Calculations on CuLiP in P4/nmm, no. 129 with DFT-r2SCAN yield a magnetic moment per atom of 0.00 μB per atom.

With DFT-PBEsol, we obtain for aluminum diboride in P6/mmm, no. 191 a calculated band gap E_g of 0.00 eV.

Calculations on GeZr3 in I-42m, no. 121 with r2SCAN+rVV10 yield an average volume per atom of 20.9 Å³ per atom.

Calculations on Cl6KScTl2 in Fm-3m, no. 225 with DFT-HSE06 yield a calculated band gap E_g of 5.10 eV.

Calculations on wurtzite-derived orthorhombic zinc tin nitride in Pna21, no. 33 with r2SCAN+rVV10 yield an effective hole mass m_h* along the direction of largest mass of 1.97 m0, a vertical energy spacing from the valence band edge to the next band below of 0.04 eV, a smallest splitting between the lowest and next conduction bands near the conduction band minimum of 2.67 eV and a minimum splitting between the top two valence bands near the VBM of 0.00 eV.

With DFT-r2SCAN, we obtain for Bi2ClLuO4 in P4/mmm, no. 123 a crystal density of 8.76 g/cm^3, a decomposition energy (negative if stable) of -56 meV atom⁻¹ and a cohesive energy per atom of 4.90 eV atom⁻¹.

With DFT-r2SCAN, we obtain for BeMg2Pt in P63/mmc, no. 194 an average volume per atom of 16.1 Å³ per atom.

In the lab, BePd (Pm-3m) shows a density of 8.54 g/cm³ (X-ray density). With r2SCAN+rVV10, we obtain for CsCl-type BePd a crystal density of 8.69 g/cm^3, a decomposition energy (negative if stable) of -43 meV atom⁻¹, a cohesive energy per atom of 4.74 eV atom⁻¹ and a DOS(E_F) of 0.46 per eV per atom.

With DFT-HSE06, we obtain for BaCoIO6 in P312, no. 149 a calculated minimum direct band gap of 4.22 eV.

Calculations on Ti2Nb2Tc in C2/m with DFT-PBEsol yield a magnetic moment per atom of 0.00 μB per atom.

Calculations on YVO4 in I41/amd (temperature: 300, grain: 20) with Boltzmann equation in PET-MAD, on a structure that the potential relaxed and DFT didn't yield a fractional contribution of the wave-like channel to κ_ph at room temperature from the BTE using a machine-learning potential (MLP) of 5 %, a MLIP-BTE ratio of four-phonon to total scattering for heat-conducting modes at room temperature of 9 %, a cutoff MFP giving half of the total lattice thermal conductivity at room temperature by the BTE with a machine-learned force field of 23.9 nm and an average lattice thermal conductivity at room temperature for a grain size of 20 nm (BTE, machine-learning potential) of 4.49 W/mK.

With rev-vdW-DF2, we obtain for Br4PtTl2 in P4/mmm, no. 123 an average volume per atom of 33.9 Å³ per atom.

With DFT-r2SCAN, we obtain for CoMoP in P4/nmm, no. 129 an average volume per atom of 12.1 Å³ per atom.

Calculations on CsGa2SnGe3Te2 in Amm2 with DFT-PBEsol yield a magnetic moment per atom of 0.00 μB per atom.

With r2SCAN+rVV10, we obtain for BaBr4InK in I212121, no. 24 a crystal density of 4.38 g/cm^3, a decomposition energy (negative if stable) of 24 meV atom⁻¹ and a cohesive energy per atom of 3.52 eV atom⁻¹.

As measured, LiBeSb (P63mc) has a volume of 16.78 Å³/atom (diffraction). Calculations on LiBeSb in R3m with r2SCAN+rVV10 yield an average volume per atom of 16.8 Å³ per atom.

Calculations on CHf4N3 in I4/mmm, no. 139 with DFT-PBEsol yield a magnetic moment per atom of 0.00 μB per atom.

With DFT-PBE, we obtain for B4CrZr in Cmmm, no. 65 a crystal density of 5.71 g/cm^3, a decomposition energy (negative if stable) of 5 meV atom⁻¹, a cohesive energy per atom of 6.60 eV atom⁻¹ and a DOS(E_F) of 0.29 per eV per atom.

With DFT-HSE06, we obtain for Ca2F5H2La in Imm2, no. 44 a calculated band gap E_g of 4.27 eV.

With DFT-r2SCAN, we obtain for Ac2MgO4 in I4/mmm a formation energy from the elements of -3.41 eV atom⁻¹.

With r2SCAN+rVV10, we obtain for F6PtSn in R-3, no. 148 a crystal density of 5.97 g/cm^3, a decomposition energy (negative if stable) of 238 meV atom⁻¹ and a cohesive energy per atom of 3.75 eV atom⁻¹.

In the lab, SeSiTh (tetragonal, P4/nmm) shows a density of 7.96 g/cm³ (directly measured density). With DFT-r2SCAN, we obtain for SeSiTh in I4/mmm, no. 139 a crystal density of 7.92 g/cm^3, a decomposition energy (negative if stable) of -19 meV atom⁻¹, a cohesive energy per atom of 5.73 eV atom⁻¹ and a DOS(E_F) of 0.13 per eV per atom.

Calculations on CsPbPd5S2 in P4/mmm, no. 123 with DFT-PBEsol yield a charge-current spin polarization P_j (majority spin positive) of 0.0 % and a largest minus smallest principal plasma frequency of 2.56 eV.

With r2SCAN+rVV10, from the Fermi surface, we obtain for Mo2Se in P4/nmm, no. 129 a mean plasma frequency of 4.55 eV.

Calculations on ClNbSe in P63mc, no. 186 with optB86b-vdW yield an average volume per atom of 20.9 Å³ per atom.

Calculations on BaPt2Sb2 in P4/nmm, no. 129 with r2SCAN+rVV10 yield an average volume per atom of 24.0 Å³ per atom.

Calculations on Ag2Na2Sn in P-3m1, no. 164 with DFT-r2SCAN yield a crystal density of 5.12 g/cm^3, a cohesive energy per atom of 2.27 eV atom⁻¹ and a DOS(E_F) of 0.318 per eV per atom.

Calculations on Al3LaZn in I4mm, no. 107 with DFT-PBEsol yield an electron-phonon resistivity at room temperature along the direction of highest conductivity of 23.73 μΩ-cm, a ratio of the largest to the smallest principal resistivity of 1.18, a resistivity due to phonon scattering at 77 K, calculated with Ziman's formula of 3.74 μΩ-cm, a temperature coefficient of the phonon-limited resistivity at room temperature of 0.37 % per K, a Drude relaxation time at room temperature of 17.2 fs and a DFT-PBEsol intraband plasma frequency of 3.37 eV.

With DFT-HSE06, we obtain for NaO2Ta in P-6m2, no. 187 a calculated minimum direct band gap of 2.72 eV.

With DFT-r2SCAN, we obtain for RhPdBe2 in P4/mmm a crystal density of 8.72 g/cm^3, a decomposition energy (negative if stable) of -12 meV atom⁻¹, a cohesive energy per atom of 4.96 eV atom⁻¹ and a DOS(E_F) of 0.24 per eV per atom.

Calculations on Bi2HgPb5 in Pmmm, no. 47 with r2SCAN+rVV10 yield a formation energy from the elements of 0.02 eV atom⁻¹.

In experiments on Sn4P3 (R-3m), the density is 5.87 g/cm³ (As3Sn4 type, X-ray diffraction). With DFT-r2SCAN, we obtain for Sn4P3 in R-3m a crystal density of 5.78 g/cm^3, a cohesive energy per atom of 3.32 eV atom⁻¹ and a DOS(E_F) of 0.24 per eV per atom.